Computed values

Within GW (G0W0@PBEsol), zirconium orthogermanate (ZrGeO4) in Cmmm is found to have a calculated band gap of 3.09 eV. Within DFT (PBEsol), CABB (Cs2AgBiBr6) in Fm-3m is found to have a calculated band gap of 1.10 eV. When Cs2AgBiBr6 (Fm-3m) is measured, the band gap is 2.19 eV (elpasolite (double perovskite), powder, indirect). Within SCAN, NbReS2Se2 in P-6m2 (-2% uniaxial strain along [1-100]) is found to have a calculated band gap of 0.00 eV. B2 PtAl in Pm-3m (+0.75% biaxial strain in the (001) plane) was studied in DFT (LDA), where its calculated band gap equals 0.00 eV. Measurements on unstrained PtAl (cubic chiral B20 (FeSi type), P213) find a band gap of 0 eV (metallic, no gap). Within PBE0@PBE, ideal beta-cristobalite silicon dioxide (+1% biaxial strain in the (111) plane) is found to have a calculated band gap of 7.88 eV. In experiments on unstrained SiO2 (amorphous, fused silica), the band gap is 9.0 eV (298 K). Within DFT (r2SCAN), SnHgS2 in P-6m2 is found to have a calculated band gap of 0.38 eV. Within HSE06@PBE, GeSi5 in Imm2 (+3% uniaxial strain along [001], other dimensions held) is found to have a calculated band gap of 0.99 eV. Within PBE0@PBE, W3MoO12 in P4 (-3% biaxial strain in the (100) plane) is found to have a calculated band gap of 3.03 eV. Within GW (G0W0@PBEsol), LiAsSe2 in C2/m (started as C2/m) (remark: doubtful: the step to a band edge, which was taken from another method's bands, may not hold here) is found to have a calculated band gap of 0.18 eV. Experiment gives LiAsSe2 (Cc) a band gap of 1.11 eV (powder). Within DFT (PBE), KLaHfNbO6 in F-43m (at 2.5 GPa) is found to have a calculated band gap of 0.00 eV. Within revTPSS, hafnium germanate (HfGeO4) in P-4m2 is found to have a calculated band gap of 1.34 eV. Within PBE+D3(BJ), Mo4SeTe7 in Pm (-0.5% uniaxial strain along [100]) is found to have a calculated band gap of 0.00 eV. orthorhombic tin(II) sulfide in Pnma was studied in hybrid DFT (HSE06), where its calculated band gap equals 1.43 eV. When it is measured, the band gap is 1.16 eV (orthorhombic (GeS-type, Pnma), single crystal, 20 K, x-polarised optical absorption). Cu2InGaO4 in P-3m1 (+2.4% biaxial strain in the (0001) plane) was studied in DFT (r2SCAN), where its calculated band gap equals 0.54 eV. As2STe2 in R3m was studied in HSE06@PBE, where its calculated band gap equals 0.46 eV. NaFeAs in P4/nmm (+2.4% biaxial strain in the (001) plane, other dimensions held) was studied in MS2, where its calculated band gap equals 0.00 eV. dilithium trisulfide (Li2S3) in Cmc21 was studied in HSE06@PBE, where its calculated band gap equals 2.49 eV. tetragonal indium(II) telluride in I4/mcm (at 4 GPa) was studied in LDA (VWN), where its calculated band gap equals 0.00 eV. In the lab, InTe (I4/mcm) at ambient pressure shows a band gap of 0.22 eV (polycrystal, optical absorption). Within WC, Li3Cd in Fm-3m is found to have a calculated band gap of 0.00 eV. Within DFT (PBE), TaNbO5 in Pm is found to have a calculated band gap of 1.56 eV. CsCl-type caesium auride (-1% uniaxial strain along [110]) was studied in PBE+D3, where its calculated band gap equals 1.08 eV. When unstrained CsAu (Pm-3m) is measured, the band gap is 2.5 eV. Within hybrid DFT (HSE06), CdHgSSe in Pmm2 (+3.6% biaxial strain in the (001) plane, other dimensions held) is found to have a calculated band gap of 0.71 eV. Within hybrid DFT (HSE06), TaNb2VO10 in Pm (-1.2% uniaxial strain along [010]) is found to have a calculated band gap of 2.88 eV. Within r2SCAN+rVV10, HfGe2SiO8 in Pm (+1.6% biaxial strain in the (001) plane) is found to have a calculated band gap of 2.43 eV. Within AM05, In3Al2Sb5 in I-4m2 is found to have a calculated band gap of 0.36 eV. RuPBr in P-6m2 was studied in HSE03, where its calculated band gap equals 0.00 eV. Within GW (G0W0@PBE), Al4TeSeS2 in P3m1 is found to have a calculated band gap of 1.16 eV. Within DFT (PBE), InSbSe3 in Cm (at 0.5 GPa) is found to have a calculated band gap of 0.98 eV. In experiments on InSbSe3 (α, orthorhombic) at ambient pressure, the band gap is 1.1 eV. Within HSE03, Mo4GaSe8 in F-43m is found to have a calculated band gap of 0.00 eV. AuTeI in P21/c (+1.5% biaxial strain in the (010) plane) was studied in PBE0@PBE, where its calculated band gap equals 2.03 eV. As measured, unstrained AuTeI (P21/c) has an optical gap of 0.9 eV (approximate value, spectral reflectance). Na2HCl in R-3m was studied in HSE06@PBE, where its calculated band gap equals 5.00 eV. Within DFT (LDA), tetragonal lanthanum orthovanadate (+1% biaxial strain in the (100) plane) is found to have a calculated band gap of 2.90 eV. In experiments on unstrained LaVO4 (monoclinic monazite, P21/c), the band gap is 3.5 eV (powder).